Y2S in R-3m was studied in r2SCAN, where its mass density equals 4.46 g/cm^3, its energy relative to competing phases equals 39 meV atom⁻¹, its cohesive energy E_c equals 5.21 eV per atom and its DOS at E_F equals 0.56 per eV per atom.
Within r2SCAN, ScSbO4 in P2/c is found to have a formation enthalpy of -2.56 eV per atom.
Within HSE06, CsAuSiS3 in C2/m is found to have a calculated bandgap of 2.85 eV.
TlAsO3 in R-3 was studied in G0W0 with spin-orbit coupling, where its calculated bandgap equals 4.32 eV.
Within r2SCAN+U, Sr16Mn7ZrMo8O48 in P-1 is found to have a formation enthalpy of -2.71 eV per atom.
ZrAl4C4 in P-3m1 was studied in PBEsol, where its net magnetization equals 0.00 μB per atom.
Within r2SCAN+U, a neutral O vacancy defect in TiV2O4 in Cmmm (O-rich) is found to have a defect formation energy of 5.98 eV.
Within r2SCAN, PtCd in P4/mmm is found to have a mass density of 15.00 g/cm^3, a cohesive energy E_c of 3.78 eV per atom and a DOS at E_F of 0.255 per eV per atom.
HfO2 in Pca21 was studied in a fit to the RPA's screening (on r2SCAN's bands), where its range-separation parameter of the model dielectric function equals 1.52 Å⁻¹.
RbAu2In5 in Immm was studied in r2SCAN, where its atomic volume equals 26.2 Å³/atom.
A (10-10)-oriented surface of Y2Ni12Sb7 in P-6 (no spin) was studied in r2SCAN, where its γ_surf equals 0.79 J m⁻².
Within r2SCAN, AuZnGa in F-43m is found to have a net magnetization of 0.00 μB per atom.
Ba6Si2O in P2_1/c was studied in r2SCAN, where its formation enthalpy equals -0.86 eV per atom.
Within HSE06, Ba2WO5 in P1 is found to have an atomic volume of 19.6 Å³/atom.
Within HSE06, KAsO3 (potassium metaarsenate) in P-1 is found to have a calculated bandgap of 5.36 eV.
Within r2SCAN, L12 Ni3Ge in Pm-3m (remark: the magnetic order is undecided) is found to have a net magnetization of 0.03 μB per atom.
Within r2SCAN, BaCaO2 in I4_1/amd is found to have a net magnetization of 0.00 μB per atom.
Mg3ZnS4 in P-43m was studied in r2SCAN, where its mass density equals 2.54 g/cm^3, its energy relative to competing phases equals 32 meV atom⁻¹ and its cohesive energy E_c equals 3.76 eV per atom.
In experiments on PrOs2 (Fd-3m), the volume is 18.75 Å³/atom (diffraction). PrOs2 in P63/mmc was studied in r2SCAN, where its atomic volume equals 19.0 Å³/atom.
Within r2SCAN, the (100) surface of Mn2FeZnN in P4/mmm is found to have a γ_surf of 1.42 J m⁻².
Within r2SCAN, a (10-10)-oriented surface of Hf6OsBi2 in P-62m is found to have a γ_surf of 1.22 J m⁻².
Within r2SCAN, a (111)-oriented surface of V2B3 in Cmcm is found to have a γ_surf of 2.97 J m⁻².
GaAsO4 (gallium orthoarsenate) in Cmmm was studied in r2SCAN, where its bulk modulus equals 218 GPa.
Within r2SCAN, BaPt3Al5 in Cmcm is found to have a formation enthalpy of -0.98 eV per atom.